formula & symmetry & system & theory & remark & atomic volume [Å3/atom] & experiment \\
\hline
sodium monosilicide & Fm-3m, cubic & - & PBEsol & - & 24.2 & NaSi (C2/c): volume = 24.23 Å³/atom (293 K, diffraction) \\
V2WNbO8 & Cmm2, orthorhombic & -1.2% equibiaxial strain in (100) & SevenNet-0 (machine-learned potential) & doubtful: it relaxed to a cell whose proportions differ from the given one's by over 8% & 11.4 & - \\